* Pd2Ni2SiGe3 (Pm): AM05 electronic DOS in a window of about ±0.2 eV centered on the Fermi energy 0.360 states/eV per atom
* Ge₃SiSn₂ (Cm), +1% uniaxial strain along [010]: PBEsol electronic DOS in a window of about ±0.4 eV centered on the Fermi energy 0.122 states/eV per atom, energy difference ΔE with respect to the unstrained lattice 0.685 meV per atom, σ_uniaxial (tensile > 0) 0.916 GPa
* Bi2FeAlO6 (R3): PBE (remark: not the ground state) heat of formation -1.63 eV/atom
* HfS₂Se₂W (P3m1): r2SCAN+D3(BJ) electronic DOS in a window of about ±0.2 eV centered on the Fermi energy 0.139 states/eV per atom
* AuInMnZr (P4mm), +3% biaxial strain in the (110) plane: PW91 electronic DOS in a window of about ±0.2 eV centered on the Fermi energy 0.765 states/eV per atom, average Fermi velocity 3.481 10⁵ m/s, near-EF spin polarization -47.27 %, maximum site-projected spin moment 3.380 μB
* CaHfS3 (P3m1), on the lattice of SrHfS3: GW (G0W0 from PBE) computed band gap Eg 2.21 eV
* L12 FePd₃ (Pm-3m): PBE elastic tensor component C12 141.0 GPa, elastic tensor component C44 92.07 GPa, maximum site-projected spin moment 3.350 μB, VRH Poisson's ratio 0.324, speed of sound (longitudinal, polycrystalline) 4.945 km s⁻¹, isotropic aggregate VS 2.521 km s⁻¹ [expt.: C44 90 GPa (L12 ordered (Cu3Au type), 80 K), ordered moment 2.86 μB (for Fe, ordered alloy, neutron diffraction)]
* ordered Sn₀.₂Si₀.₈C (I-4m2), +3.6% shear strain between [100] and [001]: PBE CBM effective mass 0.30 m_e